r2SCAN0 run on Ni2 O4 Si1 in Fd-3m finished: E_form = -2.43 eV atom⁻¹; vs expt.: formation enthalpy -328 kcal/mol (spinel, 298 K)
r2SCAN+D4 run on full-Heusler Ni2TiSn finished: E_form = -0.45 eV atom⁻¹; vs expt.: formation enthalpy -187 kJ/mol (298 K, direct reaction calorimetry)
G₀W₀@r2SCAN, plus r2SCAN's shift by spin-orbit coupling run on cotunnite-type SnCl2, on the r2SCAN+rVV10 structure finished: calculated E_gap = 4.74 eV; vs expt.: band gap 3.9 eV (300 K, diffuse reflectance)
vdW-DF-cx run on Cu1 Hg1 O6 Se2 in P2_1/c finished: E_form = -0.69 eV atom⁻¹
B3LYP run on Nb2 S11 Tl4 in P-1 finished: E_form = -0.70 eV atom⁻¹
optB86b-vdW run on Hg1 O4 S1 in Pmn2_1 finished: mean atomic volume = 13.0 Å^3/atom; vs expt.: volume 12.65 Å³/atom (diffraction)
OFR2 run on zinc-blende HgSe in F-43m (remark: without LO-TO splitting) finished: highest optical phonon frequency at Γ = 121 cm⁻¹; vs expt.: highest zone-centre phonon 133 cm⁻¹ (90 K, Raman scattering)
r2SCAN run on Pb2 Pd1 in I4/mcm finished: mean atomic volume = 23.7 Å^3/atom; vs expt.: volume 22.95 Å³/atom (diffraction)
r2SCAN run on CsCl-type LuPd in Pm-3m finished: E_form = -0.94 eV atom⁻¹
r2SCAN+U, harmonic run on spinel LiTi2O4 in Fd-3m (remark: the same as without the splitting, since it is a metal in r²SCAN+U) finished: ω_max(Γ) with LO-TO splitting = 637 cm⁻¹
PBEsol run on Ce1 P2 S7 Tl2 in P2_1/c finished: lattice constant a = 9.408 Å, length of lattice vector c = 20.315 Å, lattice angle β = 108.92 degrees
PBE run on Cl5 Hg7 In1 S6 in P-1 finished: E_form = -0.47 eV atom⁻¹
vdW-DF2 run on tetragonal TiBe12 finished: elastic stiffness c33 = 299 GPa, elastic stiffness c44 = 122 GPa, elastic stiffness c66 = 117 GPa
r2SCAN run on spinel ZnCo2O4 (remark: the highest of several) finished: zone-center LO phonon frequency = 700 cm⁻¹
r2SCAN+rVV10 run on berthierite (FeSb2S4) in Pnma finished: cohesive energy = 3.62 eV atom⁻¹
HISS run on zero-dimensional perovskite Cs4PbBr6, on the r2SCAN+rVV10 structure finished: calculated E_gap = 5.03 eV; vs expt.: optical gap 3.94 eV (single crystal, 295 K, optical absorption)
LAK run on A15 Zr3Au in Pm-3n finished: E_form = -0.28 eV atom⁻¹
vdW-DF-cx run on post-perovskite CaIrO3 finished: mean atomic volume = 11.2 Å^3/atom; vs expt.: volume 11.34 Å³/atom (diffraction)
B3LYP run on monoclinic WO2 finished: mean atomic volume = 11.3 Å^3/atom; vs expt.: volume 11.09 Å³/atom (diffraction)
HSEsol run on rock-salt RbI in Fm-3m finished: mean atomic volume = 48.7 Å^3/atom; vs expt.: volume 49.21 Å³/atom (diffraction)
OFR2 run on B2 CuZn finished: E_form = -0.10 eV atom⁻¹; vs expt.: formation enthalpy -24.1 kJ/mol (ordered)
revPBE+D3 run on chalcopyrite AgFeSe2 finished: calculated E_gap = 0.00 eV; vs expt.: band gap 0.23 eV (chalcopyrite)
PBE run on K2Mg(CO3)2 in R-3m finished: mean atomic volume = 12.7 Å^3/atom
PBE+D3 run on Cu finished: orientation-averaged shear modulus G = 62.8 GPa, tensile modulus (isotropic) = 167 GPa, polycrystalline Poisson's ratio ν = 0.333, elastic stiffness c11 = 210 GPa, elastic stiffness c12 = 146 GPa, elastic stiffness c13 = 146 GPa; vs expt.: shear modulus 46 GPa (298 K, annealed), Young's modulus 130 GPa (fcc), Poisson's ratio 0.343 (annealed), C11 170 GPa (single crystal, 300 K, ultrasonic pulse-echo), C12 121.4 GPa (fcc)
HSE06 run on inverse spinel NiFe2O4 in Imma (remark: in the model cell's axes, which needn't be the real crystal's) finished: elastic stiffness c11 = 326 GPa, elastic stiffness c12 = 127 GPa, elastic stiffness c13 = 152 GPa, elastic stiffness c33 = 278 GPa, elastic stiffness c44 = 89.0 GPa, elastic stiffness c66 = 63.5 GPa
r2SCAN+D4 run on Ca2 Cu1 O3 in Immm finished: elastic stiffness c33 = 282 GPa, elastic stiffness c44 = 114 GPa, elastic stiffness c66 = 44.7 GPa
RPBE run on Ga2 Ge1 Na2 S6 in Fdd2 finished: calculated smallest direct gap = 2.58 eV; vs expt.: band gap 3.29 eV (orthorhombic)
HSEsol run on spinel CdFe2O4 in Fd-3m finished: E_form = -1.58 eV atom⁻¹; vs expt.: formation enthalpy -1069.8 kJ/mol
OFR2 run on rock-salt NaBr in Fm-3m finished: mean atomic volume = 25.2 Å^3/atom; vs expt.: volume 26.65 Å³/atom (305 K, diffraction)
LAK run on monoclinic TaNi3 finished: lattice constant a = 4.568 Å, length of lattice vector b = 5.155 Å, length of lattice vector c = 8.680 Å, lattice angle β = 100.86 degrees; vs expt.: a = 4.532, b = 5.125, c = 8.632 Å (quoted cell, on the paper's own axes)
PBE0 run on alpha-Co2Si (remark: in its own antiferromagnetic order) finished: magnetic moment = 0.00 μB per atom
r2SCAN+D3 run on NaAsS2 in P21/c finished: lattice constant a = 5.764 Å, length of lattice vector b = 11.269 Å, length of lattice vector c = 5.551 Å, lattice angle β = 92.30 degrees